{"formula": "monoclinic Ta6W", "sg": "C2/m", "xc": "SevenNet-l3i5 (machine-learned potential)", "mean atomic volume [Å³/atom]": 18.0}
{"formula": "monoclinic Nb3VPt4Si4", "sg": "Pm", "xc": "PET-OMat-S (machine-learned potential)", "mean atomic volume [Å³/atom]": 15.1}
{"formula": "TiNi2Pt", "sg": "P4/mmm", "xc": "r²SCAN", "mean atomic volume [Å³/atom]": 12.7}
{"formula": "TiCrAl6", "sg": "P4/mmm", "xc": "MACE-MPA-0 (machine-learned potential)", "mean atomic volume [Å³/atom]": 15.0}
{"formula": "ε-NbN", "sg": "P63/mmc", "case": "at 1.5 GPa, started as P63/mmc", "xc": "r²SCAN", "mean atomic volume [Å³/atom]": 10.8, "measured": "NbN (Fm-3m) at ambient pressure: volume 10.57 Å³/atom (diffraction)"}
{"formula": "C5H7Br2N5", "sg": "Pnma", "xc": "SevenNet-0+D3(BJ) (machine-learned potential)", "mean atomic volume [Å³/atom]": 11.5}
{"formula": "orthorhombic LaIn2", "sg": "Cmmm", "xc": "SevenNet-l3i5 (machine-learned potential)", "mean atomic volume [Å³/atom]": 28.2}
{"formula": "NaSmSe2", "sg": "R-3m", "xc": "r²SCAN", "mean atomic volume [Å³/atom]": 26.9}
{"formula": "triclinic C10H10Cl2CdN6O2", "sg": "P-1", "case": "+1.2% biaxial strain in the (001) plane", "xc": "HSE06+D3", "mean atomic volume [Å³/atom]": 11.1}
{"formula": "tetragonal CuMo8", "sg": "I4/mmm", "xc": "r²SCAN", "mean atomic volume [Å³/atom]": 15.3}
{"formula": "monoclinic AgAu4PdSn2", "sg": "Pm", "xc": "PBEsol", "mean atomic volume [Å³/atom]": 18.0}
{"formula": "hexagonal ZnAuSb", "sg": "P63mc", "case": "+3% biaxial strain in the (0001) plane", "xc": "PET-OMat-S (machine-learned potential)", "mean atomic volume [Å³/atom]": 23.1}
{"formula": "trigonal Al4N2AsSb", "sg": "P3m1", "case": "at 10 GPa", "xc": "PBEsol", "mean atomic volume [Å³/atom]": 14.5}
{"formula": "RbInI4O12", "sg": "C2", "case": "+1% biaxial strain in the (001) plane", "xc": "PBEsol", "mean atomic volume [Å³/atom]": 17.3}
{"formula": "CoNiSi4", "sg": "Pmmn", "case": "+3% biaxial strain in the (100) plane", "xc": "PBEsol", "mean atomic volume [Å³/atom]": 13.1}
{"formula": "Cs2GeBr4", "sg": "I4/mmm", "xc": "PET-MAD-S 1.6 (machine-learned potential)", "mean atomic volume [Å³/atom]": 39.1}
{"formula": "monoclinic Nb3VN5", "sg": "Cm", "xc": "PBEsol", "mean atomic volume [Å³/atom]": 10.6}
{"formula": "Nb2VSi2", "sg": "P4/mbm", "xc": "PBEsol", "mean atomic volume [Å³/atom]": 14.7}
{"formula": "NiAs-type PtSn", "xc": "MACE-MPA-0 (machine-learned potential)", "mean atomic volume [Å³/atom]": 20.9, "measured": "volume 19.78 Å³/atom (diffraction)"}
{"formula": "orthorhombic Ti5Ru6", "sg": "Immm", "xc": "PBEsol", "mean atomic volume [Å³/atom]": 14.7}
{"formula": "monoclinic C5H5BO4", "sg": "P21/c", "case": "+1.2% biaxial strain in the (001) plane", "xc": "HSE06+D3(BJ)", "mean atomic volume [Å³/atom]": 10.1, "measured": "unstrained C5H5BO4 (P21/c): volume 10.04 Å³/atom (100 K, diffraction)"}
{"formula": "Mg8Pd2Ag4SnSi", "sg": "C2/m", "case": "at 9 GPa", "xc": "PBEsol", "mean atomic volume [Å³/atom]": 16.0}
{"formula": "hexagonal YInCO", "sg": "P63mc", "xc": "r²SCAN", "mean atomic volume [Å³/atom]": 15.7}
{"formula": "WC-type MoP", "case": "+2% biaxial strain in the (11-20) plane", "xc": "PET-MAD-S 1.6 (machine-learned potential)", "mean atomic volume [Å³/atom]": 14.8, "measured": "unstrained MoP (P-6m2): volume 14.35 Å³/atom (diffraction)"}